Simulation summary

Within hybrid DFT (HSE06), K₂ZnPdF₆ (Fm3̄m) is found to have a band gap by HSE06 of 3.29 eV.

Ni9Ga7 (I4/mmm) was studied in DFT (r2SCAN), where its density equals 8.97 g/cm³, its energy above competing phases equals 28 meV/atom, its cohesive energy equals 4.22 eV/atom and its states at Fermi level equals 0.55 per eV per atom.

Ca₂Pd₆Cu₁₁ (R3̄m) was studied in DFT (r2SCAN), where its density equals 8.51 g/cm³, its energy above competing phases equals 8 meV/atom, its cohesive energy equals 4.03 eV/atom and its states at Fermi level equals 0.30 per eV per atom.

Th₅Pt₂In₄ (Pbam) was studied in PBEsol, quasi-harmonic to first order, where its mean linear thermal expansion at 300 K by PBEsol equals 9.9 10⁻⁶/K, its mean linear thermal expansion from 300 to 1000 K by PBEsol equals 10.1 10⁻⁶/K, its mean Grüneisen parameter at 300 K by PBEsol equals 1.66 and its thermal pressure coefficient at 300 K by PBEsol equals 2.68 MPa/K.

CsNaSe (P4/nmm) was studied in hybrid DFT (HSE06), where its theoretical least direct gap equals 3.22 eV.

Sr₂Cu₃O₂(BO₃)₂ (C2/m) was studied in DFT (PBE), where its formation energy equals -1.8 eV per atom.

Within r2SCAN+rVV10, Li₄GeO₄ (C2) is found to have a formation energy of -2.1 eV per atom.

Within DFT (r2SCAN), LaMn4As12 (Im-3) is found to have a formation energy of -0.3 eV per atom.

Ti₃In (Pm3̄m) was studied in DFT (r2SCAN), where its bulk modulus equals 102 GPa.

Within r2SCAN+U, V₂TcO₅ (C2/c) (remark: the magnetic order is undecided) is found to have a largest atomic moment of 1.60 μB, a magnetisation of 0.00 T and a lead of parallel spins over the best other order of -45 meV per magnetic atom.

Mg(HF)₂(BF₄)₂ (P2₁/c) (orbitals: B F H Mg) was studied in r2SCAN+rVV10, where its exfoliation energy equals 9.5 meV/Å², its share of B s at the top of a free layer's filled states equals 0.0 %, its share of B p at the top of a free layer's filled states equals 0.0 %, its share of F s at the top of a free layer's filled states equals 0.0 %, its share of F p at the top of a free layer's filled states equals 100 % and its share of H s at the top of a free layer's filled states equals 0.0 %.

Within DFT (r2SCAN), KCu2F7 (Immm) is found to have a volume of 14 Å³ per atom.

KTa(BO₃)₂ (R3̄c) was studied in DFT (r2SCAN), where its volume equals 13 Å³ per atom.

Within rev-vdW-DF2, Pd₂TaS₄ (P4/mmm) is found to have a theoretical band gap of 0.0 eV.

Within DFT (r2SCAN), PbMgTi₂O₆ (R3̄) is found to have a density of 5.21 g/cm³, an energy above competing phases of 23 meV/atom and a cohesive energy of 5.96 eV/atom.

Within r2SCAN+rVV10, Rb₂TeSe₄ (C2/m) is found to have a formation energy of -0.7 eV per atom.

Within DFT (r2SCAN), FeOsO₄ (P2/c) is found to have a gain of a non-collinear order over the lowest collinear one of 0.0 meV per magnetic atom, a gain of a non-collinear order with the crystal held of 0.0 meV per magnetic atom, a gain of a non-coplanar order over the lowest flat or collinear one of 0.0 meV per magnetic atom, a gain of the lowest order found, collinear or not, over the try's own of 0.0 meV per magnetic atom, a net moment per magnetic atom with spins free to turn of 1.00 μB and a magnetisation with spins free to turn of 0.37 T.

Ti₂Be₃Ge (R3̄m) was studied in DFT (r2SCAN), where its volume equals 12 Å³ per atom.

SrCa₃B₁₆O₂₈ (Pm) was studied in DFT (r2SCAN), where its volume equals 8 Å³ per atom.

In the lab, MoBr3 (P63/mcm) shows a density of 4.89 g/cm³ (hexagonal, 298 K). MoBr3 (P63/mcm) was studied in r2SCAN+rVV10, where its density equals 4.85 g/cm³ and its cohesive energy equals 3.38 eV/atom.

Within DFT (r2SCAN), Zr2Fe (I4/mcm) is found to have a largest atomic moment of 2.26 μB, a magnetisation of 0.32 T, a size of the spin polarisation at Fermi level of 29 % and a lead of parallel spins over the best other order of 16 meV per magnetic atom.

Within r2SCAN+rVV10, RbNaCu2O4 (P21/m) is found to have a formation energy of -1.2 eV per atom.

Within DFT (r2SCAN), Lu₆MnSb₂ (P6̄2m) is found to have a magnetic moment of 0.1 μB per atom.

As measured, CsFeCl4 (Pnma) has a volume of 32.85 Å³/atom (diffraction). Within r2SCAN+rVV10, CsFeCl₄ (I4₁/a) is found to have a volume of 33 Å³ per atom.